Task: estimate the DFT-r2SCAN result for barium chromate (space group I41/a).
Answer: calculated bandgap energy 2.71 eV
In experiments on BaCrO4 (Pnma), the band gap is 2.63 eV.

Q: What does DFT-r2SCAN give for Ti5Ni2RhRu2 (space group R-3m)?
A: The calculated bandgap energy is 0.00 eV.

Task: estimate the r²SCAN+D3(BJ) result for Sb4TeSe3Br4 (space group P3m1).
Answer: calculated bandgap energy 1.08 eV

Q: What does DFT-r2SCAN give for Ir2TiWO8 (space group Cmm2) (biaxial ε_∥ = +1%, (100) plane)?
A: The calculated bandgap energy is 0.82 eV.

Task: estimate the DFT-HSE06 result for Al2VTi3N2 (space group P3m1).
Answer: calculated bandgap energy 0.00 eV

Task: estimate the HISS+SOC result for AgNi4Ca2Sb3 (space group P-4m2) (constrained to the Ca2Pd4AgSb3 lattice).
Answer: calculated bandgap energy 0.00 eV

Q: What does DFT (LDA) give for VCo3 (space group I4/mmm) (on the lattice of VPd3) (remark: doubtful)?
A: The calculated bandgap energy is 0.00 eV.

Task: estimate the DFT-HSE06 result for AlCo3Rh3Ta (space group Amm2) ([001], [010] shear strain component = +1.5%).
Answer: calculated bandgap energy 0.00 eV

Q: What does DFT-r2SCAN give for MgCd3Se2Te2 (space group P3m1)?
A: The calculated bandgap energy is 0.98 eV.

Task: estimate the DFT-HSE06 result for silver aluminium sulfide (space group Aem2).
Answer: calculated bandgap energy 1.79 eV
Experimentally, AgAlS2 (I-42d) has a band gap of 3.13 eV (single crystal, room-temperature gap).

Task: estimate the HSE06+D3(BJ) result for As6S2Te7 (space group C2/m).
Answer: calculated bandgap energy 0.43 eV

Q: What does GW (G0W0 from PBEsol) give for AlGa2PAs2 (space group Imm2) (biaxial ε_∥ = -3%, (010) plane)?
A: The calculated bandgap energy is 1.33 eV.

Q: What does DFT-HSE06 give for CuPN2 (space group I-42d) (biaxial ε_∥ = -2.4%, (001) plane)?
A: The calculated bandgap energy is 3.42 eV.

Task: estimate the GW (G0W0 from r²SCAN) result for Sn2Ca3O7 (space group I4/mmm) (constrained to the Ca3V2O7 lattice).
Answer: calculated bandgap energy 6.70 eV

Q: What does DFT-HSE06 give for alpha-lead(II) oxide (space group P4/nmm) (+2% axial strain in the [110] direction)?
A: The calculated bandgap energy is 1.99 eV.
In experiments on unstrained PbO (α-PbO litharge, tetragonal, P4/nmm), the band gap is 1.92 eV.

Task: estimate the WC result for Ni9Ca2Sr (space group R-3m).
Answer: calculated bandgap energy 0.00 eV

Q: What does DFT-HSE06 give for PuNa2Cl6 (space group C2/m)?
A: The calculated bandgap energy is 2.77 eV.

Q: What does DFT-PBEsol give for chalcopyrite ZnGeAs2 (space group I-42d) (at 2 GPa)?
A: The calculated bandgap energy is 0.31 eV.
In the lab, ZnGeAs2 (I-42d) at ambient pressure shows a band gap of 1.15 eV.

Task: estimate the HISS result for cesium tetrabromomanganate(II) (space group I4/mmm) (remark: not the ground state).
Answer: calculated bandgap energy 4.37 eV

Task: estimate the DFT-HSE06 result for IrBiS (space group P213) (-1.2% uniaxial strain along [001]).
Answer: calculated bandgap energy 1.47 eV

Task: estimate the DFT-HSE06 result for VZrHf2N4 (space group Pmmm) (constrained to the Hf2ZrTiN4 lattice).
Answer: calculated bandgap energy 0.00 eV

Q: What does DFT-HSE06 give for PbKGeO3F (space group P-6m2)?
A: The calculated bandgap energy is 3.94 eV.

Q: What does r²SCAN0 give for Zr2Cu4Te5S (space group Cm)?
A: The calculated bandgap energy is 1.44 eV.

Task: estimate the HISS result for Y2La4Si3Se3 (space group C2/m).
Answer: calculated bandgap energy 0.00 eV

Task: estimate the DFT-PBEsol result for In6CuSb2 (space group P-6).
Answer: calculated bandgap energy 0.00 eV

Task: estimate the HSE12s result for Li8AuCu (space group I41/a) ((001) in-plane biaxial strain of +1%, no out-of-plane cell relaxation).
Answer: calculated bandgap energy 0.00 eV

Q: What does DFT-HSE06 give for Cs2AlGaC4O12 (space group P-1)?
A: The calculated bandgap energy is 6.17 eV.

Task: estimate the DFT (LDA) result for Mg2Zn3STe4 (space group R3m).
Answer: calculated bandgap energy 0.70 eV

Task: estimate the DD-PBE0 result for CuGaCl3Br (space group P1).
Answer: calculated bandgap energy 4.80 eV

Q: What does DFT (LDA) give for TaSn3S5Te3 (space group P3m1)?
A: The calculated bandgap energy is 0.00 eV.

Task: estimate the GLLB-SC result for HfBaSb2O8 (space group C2/m) (biaxial ε_∥ = -1.5%, (001) plane).
Answer: calculated bandgap energy 5.51 eV

Q: What does DFT-HSE06 give for CO2 (space group P42/mnm) (started as P41212)?
A: The calculated bandgap energy is 8.43 eV.